Within HSE, CaLaIr [I4mm] is found to have a computed band gap of 0.00 eV.
Within HSE, BaPb2V6O18 [C2] (+3% shear strain between [001] and [010]) is found to have a computed band gap of 4.07 eV.
PdCuPO [P4/nmm] was studied in HSE, where its computed band gap equals 0.00 eV.
Na2NiZnO4 [P2/m] was studied in HSE (remark: doubtful), where its computed band gap equals 1.18 eV.
Ca2Sn [Fm-3m] (at the lattice parameters of Ca2Ge) was studied in M08-SO, where its computed band gap equals 2.74 eV. In experiments on unstrained Ca2Sn (Pnma), the band gap is 0.9 eV (298 K, from conductivity slope or optical absorption edge, not stated which).
Within LDA, AsPO2F6 [P-1] is found to have a computed band gap of 4.88 eV.
Within LAK, ZrTa2Mo6 [P-31m] is found to have a computed band gap of 0.00 eV.
wolframite-type ScTaO4 ((010) biaxial strain, ε = -0.75%) was studied in HSE12s, where its computed band gap equals 6.22 eV.
Within LDA, Ta8Hg [I4/mmm] is found to have a computed band gap of 0.00 eV.
BSiPN4 [R3] ((10-10) biaxial strain, ε = +3%) was studied in HSE, where its computed band gap equals 5.36 eV.
CaAgIn [I4/mmm] (at the lattice parameters of CaMgIn) was studied in rMS-RPBEl, where its computed band gap equals 0.00 eV.
K6OTe2 [Fm-3m] was studied in evGW0@PBEsol, where its computed band gap equals 2.56 eV.
Within HSE, Y2PtP [Amm2] (at the lattice parameters of Ca2PtP) is found to have a computed band gap of 0.00 eV.
Within HSE, Cr2IrRh [P4/mmm] is found to have a computed band gap of 0.00 eV.
AgIn2AlF6 [Fm-3m] was studied in HSE, where its computed band gap equals 3.93 eV.
HfSeTe [P3m1] (uniaxial strain ε = +1.2% along [11-20]) was studied in mBEEF, where its computed band gap equals 0.00 eV.
Within HSE06+D3(BJ), IO2F [Cc] ((010) biaxial strain, ε = +1%) (remark: doubtful: it relaxed to a cell whose proportions differ from the given one's by over 8%) is found to have a computed band gap of 4.45 eV.
Within vdW-DF3-opt2, CsRb2Na3P2 [R-3m] (on the lattice of CsRb2Na3As2) is found to have a computed band gap of 0.24 eV.
ordered MgAu2Se1.5S2.5 [P1] was studied in PBEsol0, where its computed band gap equals 1.83 eV.
ordered Mg0.2Cd0.8O [I-4] (uniaxial strain ε = -2.25% along [001]) was studied in GGA-PBEsol, where its computed band gap equals 0.21 eV.
SnSSe [Cc] was studied in HSE12s, where its computed band gap equals 2.57 eV. As measured, SnSSe (alloy, P-3m1) has a band gap of 1.59 eV (nanostructure, diffuse reflectance).
LuFBr2 [Immm] was studied in rVV10, where its computed band gap equals 3.47 eV.
RuPd5 [P-62m] was studied in SCAN+rVV10, where its computed band gap equals 0.00 eV.
Within TM, rhombohedral perovskite KNbO3 is found to have a computed band gap of 2.48 eV.
Within HSE, ZnTiO3 [P-1] is found to have a computed band gap of 5.09 eV. In the lab, ZnTiO3 (R-3) shows a band gap of 3.1 eV.
Cd4SnS4Te [R3m] was studied in HSE, where its computed band gap equals 0.00 eV.
Within MGGAC, In5GaP4Sb2 [P3m1] is found to have a computed band gap of 0.00 eV.
Within LDA, Mg2HfO4 [C2/m] (-0.75% biaxial strain in the (100) plane) is found to have a computed band gap of 3.79 eV.
ordered Hg0.2Cd0.8Se [R3m] was studied in N12-SX, where its computed band gap equals 0.92 eV.
ZnScGaSeS2Te [P1] was studied in HSE, where its computed band gap equals 2.69 eV.
Within LDA, ordered InAs0.75P0.25 [Pm-3m] is found to have a computed band gap of 0.00 eV.
ZrVB4 [Immm] was studied in HSE, where its computed band gap equals 0.00 eV.